DFT results

MACE-MPA-0 (machine-learned potential) predicts that PbSrZr2O6 [P4/mmm] has a total-energy difference E − E_Cmmm of 38.87 meV per atom.

r2SCAN gives Mo₇WN₈ [P2/m, no. 10] (+3% uniaxial deformation along [100], cell otherwise fixed) a DOS near EF (about ±0.4 eV) of 0.403 states/eV per atom.

r²SCAN+rVV10 predicts that Li₂H₂OSe [Pm, no. 6] has a calculated Eg (direct) of 2.988 eV.

PBE gives AgYO₂ [P6₃/mmc, no. 194] (under biaxial strain of +3.6% in the (0001) plane) a lowest Γ-point phonon frequency excluding acoustic modes (imaginary reported as negative) of 31.27 cm^-1, an average high-frequency dielectric constant of 4.835, a long-wavelength index of refraction (isotropic average) of 2.199 and a birefringence (ne − no) of -0.059.

PBEsol gives Mn₂NF₂Cl [Pmmm, no. 47] (remark: not the ground state) a DOS near EF (about ±0.2 eV) of 0.534 states/eV per atom, a spin polarisation near the Fermi level of 40.79 % and a maximum local spin moment of 3.076 μB.

PET-MAD-S 1.6 (machine-learned potential) gives PbSn4S2Te3 [I4mm] (remark: without LO-TO splitting) a highest-frequency Γ mode without LO–TO splitting of 234 cm^-1.

r2SCAN gives Sn2AlBiO6 [Fm-3m] a mean atomic volume of 12.6 Å^3/atom.

PET-OMat-S (machine-learned potential) gives AlTi₂Hf₂N₃ [P3̄m1, no. 164] (P = 4 GPa) a mean atomic volume of 12.4 Å^3/atom.

PBE gives hexagonal WO3 [P6/mmm] a calculated electronic band gap of 0.59 eV. As measured, WO3 (hexagonal, P6/mmm) has an optical gap of 3.17 eV (nanostructure, hydrothermal nanosheet film grown with 20% ethanol, UV-Vis Tauc plot).

RPBE+D3 predicts that Cs2NaCl3 [P-3m1] has a lowest Γ-point phonon frequency excluding acoustic modes (imaginary reported as negative) of 41.86 cm^-1.

GW (G0W0@PBE) predicts that cubic perovskite KMgF3 [Pm-3m] has a calculated electronic band gap of 11.04 eV.

GFN1-xTB (tight binding) gives 57R-SiC [R3m] a mean atomic volume of 11.3 Å^3/atom. Experimentally, SiC (P3m1) has a volume of 10.34 Å³/atom (diffraction).

PBEsol gives ZrHfGeSiO₈ [I4̄, no. 82] (-1.6% strain applied along the [001] axis) a mean atomic volume of 9.9 Å^3/atom.

HSE06 gives PbSnO₃ (lead metastannate) [P4mm, no. 99] (at the lattice parameters of PbTiO₃) a calculated electronic band gap of 3.01 eV. When unstrained PbSnO3 (Fd-3m) is measured, the band gap is 2.8 eV (powder, UV-vis diffuse reflectance).

B3LYP predicts that ScN (scandium nitride) [P6₃mc, no. 186] (at the lattice parameters of InN) has a calculated electronic band gap of 4.42 eV. Experimentally, unstrained ScN (Fm-3m) has a band gap of 0.9 eV.

HSE06 predicts that Te2Nb2O9 [Fdd2] has a calculated Eg (direct) of 4.232 eV.

SCAN predicts that MoWSn₂Se₈ [Imm2, no. 44] (+2.4% strain applied along the [001] axis) has a DOS near EF (about ±0.4 eV) of 0.192 states/eV per atom.

GW (G0W0@PBE) predicts that Ga2TeSe [R3m] has a calculated electronic band gap of 0.81 eV. Experiment gives GaTe0.5Se0.5 (alloy, monoclinic, C2/m) a band gap of 1.8 eV (nanostructure, photoluminescence).

PBEsol gives InCu₂ScO₄ [P2/m, no. 10] (-3% strain applied along the [100] axis) a conduction-band effective mass of 0.63 m0.

PET-OMAD-S+D3(BJ) (machine-learned potential) predicts that orthorhombic lanthanum tantalate ([100]–[010] shear strain: +4.5%) has an E_strain of 4.356 meV per atom and a σ_shear of 2.271 GPa.

LDA predicts that Nb₃TaSe₈ [P2/m, no. 10] has a calculated electronic band gap of 0.00 eV.

PBE predicts that Ru₂PbCaO₆ [I4̄2m, no. 121] (remark: doubtful) has a formation energy of -1.39 eV per atom.

PET-MAD-S 1.6 (machine-learned potential) gives Zn₆SeTe₅ [Cmmm, no. 65] a bulk modulus K of 53 GPa.

PBE gives a 2D slab of PtSSe (remark: doubtful) an ionization energy of 6.33 eV.